## WTe3O12 (space group P2)
r²SCAN results
stiffness matrix element C44: 56.0 GPa
stiffness matrix element C55: 18.9 GPa
stiffness matrix element C66: 37.6 GPa
stiffness matrix element C15: -0.3 GPa
stiffness matrix element C25: -6.3 GPa
stiffness matrix element C35: -1.3 GPa

## SnCrLaCaO₆ (space group Pc)
r2SCAN+U and HSE06 results
stiffness matrix element C11: 293 GPa
stiffness matrix element C12: 133 GPa
stiffness matrix element C13: 122 GPa
stiffness matrix element C22: 279 GPa
stiffness matrix element C23: 109 GPa
stiffness matrix element C33: 301 GPa

## ordered Cd₀.₂Zn₀.₈Te₀.₈Se₀.₂ (space group Imm2)
r2SCAN+rVV10 and r2SCAN results
stiffness matrix element C11: 88.8 GPa
stiffness matrix element C12: 26.0 GPa
stiffness matrix element C13: 43.1 GPa
stiffness matrix element C22: 88.8 GPa
stiffness matrix element C23: 43.2 GPa
stiffness matrix element C33: 72.3 GPa

## Cs₂Hg₃I₈·H₂O (space group Cm)
r2SCAN+rVV10 and r2SCAN results
stiffness matrix element C46: -2.0 GPa

## Al₅CuTe₈ (space group C2)
r2SCAN+rVV10 and r2SCAN results
stiffness matrix element C11: 73.5 GPa
stiffness matrix element C12: 29.1 GPa
stiffness matrix element C13: 11.1 GPa
stiffness matrix element C22: 57.0 GPa
stiffness matrix element C23: 28.7 GPa
stiffness matrix element C33: 73.2 GPa

## CaLaMo2O8 (space group I-4)
r2SCAN+U and HSE06 results
stiffness matrix element C11: 172 GPa
stiffness matrix element C12: 97.4 GPa
stiffness matrix element C13: 56.5 GPa
stiffness matrix element C33: 136 GPa
stiffness matrix element C44: 32.9 GPa
stiffness matrix element C66: 30.7 GPa

## Ti₄FeMgO₁₀ (space group Amm2)
r2SCAN+U and HSE06 results
stiffness matrix element C11: 279 GPa
stiffness matrix element C12: 117 GPa
stiffness matrix element C13: 103 GPa
stiffness matrix element C22: 319 GPa
stiffness matrix element C23: 158 GPa
stiffness matrix element C33: 290 GPa

## SnAg₂TeS₂ (space group Imm2)
r2SCAN+rVV10 and r2SCAN results
stiffness matrix element C44: 18.0 GPa
stiffness matrix element C55: 12.7 GPa
stiffness matrix element C66: 4.7 GPa

## CrTiMoO6 (space group P42nm)
r2SCAN+U and HSE06 results
stiffness matrix element C11: 312 GPa
stiffness matrix element C12: 210 GPa
stiffness matrix element C13: 169 GPa
stiffness matrix element C33: 434 GPa
stiffness matrix element C44: 125 GPa
stiffness matrix element C66: 229 GPa

## chalcopyrite magnesium germanium phosphide
r²SCAN results
stiffness matrix element C11: 113 GPa
stiffness matrix element C12: 51.0 GPa
stiffness matrix element C13: 58.6 GPa
stiffness matrix element C33: 86.5 GPa
stiffness matrix element C44: 50.7 GPa
stiffness matrix element C66: 41.3 GPa

## NdKSiS₄ (space group P2₁)
r2SCAN+rVV10 and r2SCAN results
stiffness matrix element C11: 67.9 GPa
stiffness matrix element C12: 15.6 GPa
stiffness matrix element C13: 15.6 GPa
stiffness matrix element C22: 60.8 GPa
stiffness matrix element C23: 10.4 GPa
stiffness matrix element C33: 43.1 GPa

## Y₁₅LaO₂₄ (space group C2)
r²SCAN results
stiffness matrix element C44: 74.4 GPa
stiffness matrix element C55: 53.0 GPa
stiffness matrix element C66: 68.5 GPa
stiffness matrix element C15: -0.3 GPa
stiffness matrix element C25: 0.0 GPa
stiffness matrix element C35: -0.1 GPa

## BiTlP₂S₆ (space group P2₁)
r²SCAN results
stiffness matrix element C46: 1.5 GPa

## ordered CuGaTe₀.₅S₁.₅ (space group C2)
r²SCAN results
stiffness matrix element C11: 123 GPa
stiffness matrix element C12: 60.5 GPa
stiffness matrix element C13: 44.1 GPa
stiffness matrix element C22: 104 GPa
stiffness matrix element C23: 59.2 GPa
stiffness matrix element C33: 120 GPa

## InPS₄ (space group I4̄)
r²SCAN results
stiffness matrix element C11: 38.0 GPa
stiffness matrix element C12: 5.1 GPa
stiffness matrix element C13: 20.5 GPa
stiffness matrix element C33: 34.8 GPa
stiffness matrix element C44: 20.2 GPa
stiffness matrix element C66: 12.3 GPa
lab value: C11 = 43.8 GPa (Brillouin scattering), C12 = 9.02 GPa (Brillouin scattering), C13 = 23.8 GPa (Brillouin scattering), C33 = 40.56 GPa (Brillouin scattering), C44 = 22.8 GPa (Brillouin scattering), C66 = 13.92 GPa (Brillouin scattering)

## ZnCu₂SiTe₂S₂ (space group C2)
r²SCAN results
stiffness matrix element C11: 112 GPa
stiffness matrix element C12: 56.2 GPa
stiffness matrix element C13: 43.0 GPa
stiffness matrix element C22: 95.7 GPa
stiffness matrix element C23: 55.5 GPa
stiffness matrix element C33: 107 GPa

## C₂H₄AgN₅O₅ (space group Cc)
r2SCAN+rVV10 and r2SCAN results
stiffness matrix element C11: 84.3 GPa
stiffness matrix element C12: 33.2 GPa
stiffness matrix element C13: 8.6 GPa
stiffness matrix element C22: 30.9 GPa
stiffness matrix element C23: 18.3 GPa
stiffness matrix element C33: 33.7 GPa

## Ga-1212 (GaCu₂YSr₂O₇)
r2SCAN and HSE06 results
stiffness matrix element C44: 70.3 GPa
stiffness matrix element C55: 50.4 GPa
stiffness matrix element C66: 53.4 GPa

## SnMgAsP (space group I2₁2₁2₁)
r2SCAN+rVV10 and r2SCAN results
stiffness matrix element C11: 79.4 GPa
stiffness matrix element C12: 47.0 GPa
stiffness matrix element C13: 48.9 GPa
stiffness matrix element C22: 85.8 GPa
stiffness matrix element C23: 49.3 GPa
stiffness matrix element C33: 80.0 GPa

## Hf2Ni2AlBi (space group I-42d)
r²SCAN results
stiffness matrix element C11: 249 GPa
stiffness matrix element C12: 73.7 GPa
stiffness matrix element C13: 69.9 GPa
stiffness matrix element C33: 244 GPa
stiffness matrix element C44: 74.9 GPa
stiffness matrix element C66: 74.7 GPa

## Cu2ZnSiTeSe3 (space group Cm)
r²SCAN results
stiffness matrix element C44: 41.7 GPa
stiffness matrix element C55: 41.0 GPa
stiffness matrix element C66: 19.3 GPa
stiffness matrix element C15: 0.2 GPa
stiffness matrix element C25: -0.7 GPa
stiffness matrix element C35: 0.3 GPa

## NH₄NaMnP₂O₇·3H₂O (space group Cc)
r2SCAN+U and HSE06 results
stiffness matrix element C44: 21.8 GPa
stiffness matrix element C55: 28.3 GPa
stiffness matrix element C66: 28.3 GPa
stiffness matrix element C15: -2.5 GPa
stiffness matrix element C25: -2.1 GPa
stiffness matrix element C35: -0.6 GPa

## NdK₂P₅O₁₅ (space group Cc)
r²SCAN results
stiffness matrix element C11: 84.4 GPa
stiffness matrix element C12: 39.8 GPa
stiffness matrix element C13: 37.5 GPa
stiffness matrix element C22: 74.5 GPa
stiffness matrix element C23: 28.8 GPa
stiffness matrix element C33: 103 GPa

## Mo₂Ba₅O₁₀ (space group Cc)
r2SCAN+U and PBEsol+U results
stiffness matrix element C46: 2.8 GPa